Computed values

| crystal | space group | observed | functional | birefringence | refractive index |
|---|---|---|---|---|---|
| As2O3 | P2_1 | As2O3 (arsenolite, Fd-3m): refractive index 1.748 (single crystal, at 671 nm); As2O3 (claudetite, P21/c): size of the birefringence 0.14 (greatest minus least index) | r2SCAN, of the electrons alone, at long wavelengths | 0.177 | 1.911 |
| VO2F | Cc | - | r2SCAN, of the electrons alone, at long wavelengths | 0.486 | 2.188 |
| CaGeN2 | Pca21 | - | r2SCAN, of the electrons alone, at long wavelengths | 0.095 | 2.252 |
| GeNbWO5N | Cc | - | r2SCANh, of the electrons alone, at long wavelengths | 0.156 | 2.515 |
| BaGeAs8O12F6 | P2/m | - | HSE06, of the electrons alone, at long wavelengths | 0.232 | 1.653 |
| LaAgTi2O6 | R32 | - | r2SCANh, of the electrons alone, at long wavelengths | 0.028 | 2.455 |
| CsLu2TaO6 | C2/m | - | r2SCANh, of the electrons alone, at long wavelengths | 0.275 | 1.707 |
| gamma-Sr3WO6 | - | - | r2SCANh, of the electrons alone, at long wavelengths | 0.014 | 1.949 |
| LaScO3 | Imma | LaScO3 (Pnma): refractive index 2.15 (film, ellipsometry at 400 nm) | r2SCAN, of the electrons alone, at long wavelengths | 0.079 | 2.161 |
| Sr5Ta4O15 | P-3m1 | - | HSE06, of the electrons alone, at long wavelengths | 0.089 | 2.000 |
| LiCaCuGeS4 | Pc | - | r2SCAN, of the electrons alone, at long wavelengths | 0.045 | 2.316 |
| YFeO3 | P6_3cm | YFeO3 (Pnma): size of the birefringence 0.034 (single crystal, n_a - n_b, light along c, wavelengths 1100-1800 nm; later compensator data somewhat smaller, polarization rotation spectrum) | HSE06, on the structure from r2SCAN+U, of the electrons alone, at long wavelengths | 0.069 | 2.109 |
| In5Ta5O4(CN2)F20 | Cm | - | HSE06, of the electrons alone, at long wavelengths | 0.206 | 1.625 |
| NaInS2 | R-3m | - | r2SCAN, of the electrons alone, at long wavelengths | 0.323 | 2.311 |
| Ca7(CN2)3F8 | R-3m | - | r2SCANh, of the electrons alone, at long wavelengths | 0.158 | 1.585 |
| ZnHfF6 | Fm-3m | - | PBE0, of the electrons alone, at long wavelengths | 0.000 | 1.410 |